First-principles data

Li1 O6 Y1 Zr2 (space group Pmc2_1) by r²SCAN -> formation energy from the elements -3.55 eV/atom
SnF3 (space group Fm-3m) by PBE -> formation energy from the elements -2.41 eV/atom
NbSiCl8 (space group P-1) by r2SCAN+rVV10 -> formation energy from the elements -1.55 eV/atom
La2NiMnO6 (space group Pmma) by r²SCAN -> formation energy from the elements -2.81 eV/atom
Cu1 Fe2 Na1 S4 (space group Cm) by r²SCAN -> formation energy from the elements -0.68 eV/atom
calcio-olivine (Ca2SiO4) by r²SCAN -> formation energy from the elements -3.33 eV/atom [experiment: formation enthalpy = -539 kcal/mol, or -3.339 eV/atom (γ, single crystal, 298 K)]
Cs1 K1 Rb1 Te3 (space group Amm2) by r2SCAN+rVV10 -> formation energy from the elements -1.01 eV/atom
Ir1 Sr1 (space group Pnma), nonmagnetic calculation by r²SCAN -> formation energy from the elements -0.33 eV/atom
Cs1 O4 Pt2 (space group I4_1/a) by PBEsol -> formation energy from the elements -0.79 eV/atom
beta-Y2NCl3 (space group C2/m) by r²SCAN -> formation energy from the elements -2.46 eV/atom
Ag2MoO4 (space group Fd-3m) by r²SCAN -> formation energy from the elements -1.31 eV/atom [experiment: formation enthalpy = -840.9 kJ/mol]
Ac1 Rb1 S2 (space group R-3m) by r2SCAN+rVV10 -> formation energy from the elements -2.18 eV/atom
TmAg4Zn (space group Cmc21) by r²SCAN -> formation energy from the elements -0.21 eV/atom
Ca3 Ga4 Ni4 (space group I-43m) by PBE -> formation energy from the elements -0.49 eV/atom
In1 S1 (space group R-3m) by r2SCAN+rVV10 -> formation energy from the elements -0.61 eV/atom [experiment: In1 S1 (Pnnm): formation enthalpy = -33 kcal/mol (298 K)]
Ho5 In3 (space group I4/mcm) by PBEsol -> formation energy from the elements -0.39 eV/atom
Co3 La4 Ni1 (space group Pmm2) by PBE -> formation energy from the elements -0.12 eV/atom
Ba1 Bi1 K1 O5 Sr1 (space group Cc) by r²SCAN -> formation energy from the elements -1.97 eV/atom
Mn4SbTe3 (space group P-43m) by r²SCAN -> formation energy from the elements -0.37 eV/atom
In7 Ir2 Y1 (space group I4/mmm) by r²SCAN -> formation energy from the elements -0.41 eV/atom
In1 Pt2 Sc1 Zr1 (space group P4_2/mnm) by r²SCAN -> formation energy from the elements -1.11 eV/atom
Cu3Au-type VIr3 by r²SCAN -> formation energy from the elements -0.54 eV/atom
Cl2 O4 U1 Zr1 (space group Pm), nonmagnetic calculation by r2SCAN+rVV10 -> formation energy from the elements -2.89 eV/atom
Cl6 N1 P1 Si1 (space group P-1) by r2SCAN+rVV10 -> formation energy from the elements -1.07 eV/atom
Y4Rh4Si7 (space group Imm2) by r²SCAN -> formation energy from the elements -1.02 eV/atom
Al1 Ni4 Ti3 (space group Im-3m) by PBE -> formation energy from the elements -0.43 eV/atom
As2 Mn1 O8 Sr1 (space group P-3) by r2SCAN+U -> formation energy from the elements -1.93 eV/atom
Mn1 O6 Pb2 Te1 (space group Fm-3m) by r²SCAN -> formation energy from the elements -1.39 eV/atom
Cl6 Rb1 Ta1 (space group F-43m) by r2SCAN+rVV10 -> formation energy from the elements -1.87 eV/atom [experiment: Cl6 Rb1 Ta1 (phase not stated): formation enthalpy = -1363.9 kJ/mol (single crystal, 298 K)]
Au2 Tm1 (space group Imma) by PBE -> formation energy from the elements -0.77 eV/atom
Be2 Mg1 Se4 Zn1 (space group Pm) by r2SCANh -> formation energy from the elements -1.04 eV/atom
Cs2PdI3Br3 (space group P4/mmm) by r²SCAN -> formation energy from the elements -1.06 eV/atom